Calculated properties

At the DFT-PBEsol level, In$_2$Ba$_3$O$_5$Cl$_2$ (I4/mmm) shows a lattice constant a of 4.234 Å, a lattice constant c of 24.78 Å, a density of 5.924 g/cm³ and a mean distance to the nearest neighbour of 2.428 Å. When it is measured, a = 4.236, c = 24.929 Å (diffraction).